Computed values

With r2SCAN+rVV10, we obtain for HfMo<sub>3</sub>Re<sub>3</sub> (P-6m2) an average volume per atom of 16.2 Å3/atom.
With r2SCAN+rVV10, we obtain for BaRh<sub>4</sub>P<sub>4</sub> (P4/mmm) an average volume per atom of 18.8 Å3/atom.
Calculations on RbNaSi<sub>2</sub>H<sub>6</sub> (Cm) with r2SCAN yield an average volume per atom of 16.5 Å3/atom.
With r2SCAN, we obtain for RbCu<sub>4</sub>S<sub>4</sub> (I4/m) an average volume per atom of 19.0 Å3/atom.
Calculations on Pb2Bi2Te4S (P-3m1) with r2SCAN+rVV10 yield an average volume per atom of 32.8 Å3/atom.
With HSE06, we obtain for AgFe<sub>2</sub>OF<sub>5</sub> (Imm2) an average volume per atom of 13.1 Å3/atom.
Calculations on LiGaSiS<sub>4</sub> (I-4) with r2SCAN yield an average volume per atom of 21.3 Å3/atom.
With r2SCAN+rVV10, we obtain for KVWBr<sub>6</sub> (R3) an average volume per atom of 28.9 Å3/atom.
Calculations on SrTe (P63/mmc) with PBE yield an average volume per atom of 38.2 Å3/atom.
Calculations on silver telluride (Cmcm) with PBE yield an average volume per atom of 28.2 Å3/atom. In the lab, Ag2Te (P21/c) shows a volume of 22.56 Å³/atom (297 K, diffraction).
Calculations on HgSnF<sub>7</sub> (P1) with optB86b-vdW yield an average volume per atom of 15.2 Å3/atom.
With r2SCAN, we obtain for barium samarium niobate (Fm-3m) an average volume per atom of 15.7 Å3/atom.
With r2SCAN+rVV10, we obtain for sodium nickel fluoride (Pm-3m) an average volume per atom of 11.9 Å3/atom. In experiments on NaNiF3 (Pnma), the volume is 11.42 Å³/atom (diffraction).
Calculations on Mn<sub>9</sub>Fe<sub>4</sub>Si<sub>3</sub> (P-43m) with r2SCAN yield an average volume per atom of 11.8 Å3/atom.
With r2SCAN, we obtain for AlCr<sub>2</sub>AsO<sub>8</sub> (Imm2) an average volume per atom of 9.2 Å3/atom.
With r2SCAN, we obtain for SrAu<sub>4</sub>Ga<sub>4</sub> (P4/nbm) an average volume per atom of 21.1 Å3/atom.
Calculations on LiSrC2N (P1) with r2SCAN yield an average volume per atom of 14.5 Å3/atom.
Calculations on SrThAs<sub>2</sub> (I4<sub>1</sub>/amd) with r2SCAN yield an average volume per atom of 29.3 Å3/atom.
Calculations on EuBe<sub>3</sub>Al<sub>2</sub>O<sub>7</sub> (Cm) with r2SCAN yield an average volume per atom of 9.1 Å3/atom.
Calculations on WCl<sub>2</sub>F<sub>3</sub> (Cm) with r2SCAN+U+rVV10 yield an average volume per atom of 20.1 Å3/atom.
With PBE, we obtain for quartz-type gallium arsenate an average volume per atom of 14.6 Å3/atom. When GaAsO4 (P3121) is measured, the volume is 13.61 Å³/atom (173 K, diffraction).
Calculations on Hg<sub>2</sub>WMoF<sub>6</sub> (Fm-3m) with PBE yield an average volume per atom of 15.5 Å3/atom.
With r2SCAN, we obtain for Pr3Ta2N6 (I4/mmm) an average volume per atom of 14.9 Å3/atom.
Calculations on TlY2Cl7 (Cm) with HSE06 yield an average volume per atom of 30.6 Å3/atom.